First-principles data

Task: estimate the r2SCAN+rVV10 result for Ca<sub>2</sub>Th<sub>3</sub> (P-3m1) (remark: the magnetic order is undecided).
Answer: maximum local magnetic moment 0.06 μB, μ_0M_s 0.02 T, Fermi-level spin polarization magnitude 4 % and min(E<sub>non</sub>-FM) − E<sub>FM</sub> 0.8 meV per magnetic atom

Q: What does DFT (r2SCAN) give for Mn<sub>3</sub>Os<sub>2</sub>Re (P4/mmm)?
A: The maximum local magnetic moment is 3.18 μB, the μ_0M_s is 1.17 T, the Fermi-level spin polarization magnitude is 80 % and the min(E<sub>non</sub>-FM) − E<sub>FM</sub> is 48.1 meV per magnetic atom.

Q: What does DFT (r2SCAN) give for BaGd<sub>3</sub>Pt<sub>4</sub> (Pmmn) (remark: the magnetic order is undecided)?
A: The maximum local magnetic moment is 7.10 μB, the μ_0M_s is 1.31 T, the Fermi-level spin polarization magnitude is 5 % and the min(E<sub>non</sub>-FM) − E<sub>FM</sub> is 4 meV per magnetic atom.

Q: What does r2SCAN+rVV10 give for LaZrAs (I4/mmm) (remark: the magnetic order is undecided)?
A: The maximum local magnetic moment is 0.22 μB, the μ_0M_s is 0.00 T, the Fermi-level spin polarization magnitude is 0.0 % and the min(E<sub>non</sub>-FM) − E<sub>FM</sub> is -4 meV per magnetic atom.

Task: estimate the DFT (r2SCAN) result for B<sub>6</sub>MoTa<sub>2</sub> (P6/mmm).
Answer: maximum local magnetic moment 0.31 μB, μ_0M_s 0.06 T, Fermi-level spin polarization magnitude 3 % and min(E<sub>non</sub>-FM) − E<sub>FM</sub> -3 meV per magnetic atom

Q: What does r2SCAN+U give for AcCoO<sub>3</sub> (Pm-3m)?
A: The maximum local magnetic moment is 2.03 μB, the μ_0M_s is 0.39 T, the Fermi-level spin polarization magnitude is 100 % and the min(E<sub>non</sub>-FM) − E<sub>FM</sub> is 130 meV per magnetic atom.

Q: What does DFT (r2SCAN) give for Ni<sub>2</sub>S<sub>2</sub>Tl (I4/mmm)?
A: The maximum local magnetic moment is 0.53 μB, the μ_0M_s is 0.00 T, the Fermi-level spin polarization magnitude is 0.0 % and the min(E<sub>non</sub>-FM) − E<sub>FM</sub> is -8 meV per magnetic atom.

Q: What does DFT (r2SCAN) give for LaScSi (I4/mmm)?
A: The maximum local magnetic moment is 0.25 μB, the μ_0M_s is 0.15 T and the Fermi-level spin polarization magnitude is 61 %.

Task: estimate the DFT (r2SCAN) result for V3W2Si3 (P63/mcm).
Answer: maximum local magnetic moment 1.52 μB, μ_0M_s 0.00 T, Fermi-level spin polarization magnitude 0.0 % and min(E<sub>non</sub>-FM) − E<sub>FM</sub> -20 meV per magnetic atom

Task: estimate the DFT (r2SCAN) result for Co<sub>4</sub>Zn (P3m1).
Answer: maximum local magnetic moment 1.95 μB, μ_0M_s 0.00 T, Fermi-level spin polarization magnitude 0.0 % and min(E<sub>non</sub>-FM) − E<sub>FM</sub> -4 meV per magnetic atom

Q: What does DFT (r2SCAN) give for Co<sub>3</sub>Gd<sub>2</sub>P<sub>4</sub> (P-4m2) (remark: the magnetic order is undecided)?
A: The maximum local magnetic moment is 7.00 μB, the μ_0M_s is 1.26 T and the Fermi-level spin polarization magnitude is 5 %.

Task: estimate the r2SCAN+U result for FeAsO4 (P-1).
Answer: maximum local magnetic moment 3.89 μB, μ_0M_s 0.00 T and min(E<sub>non</sub>-FM) − E<sub>FM</sub> -26 meV per magnetic atom
As measured, FeAsO4 (P21/c) has an ordered moment of 4.01 μB (for Fe, 4.2 K, time-of-flight neutron powder diffraction).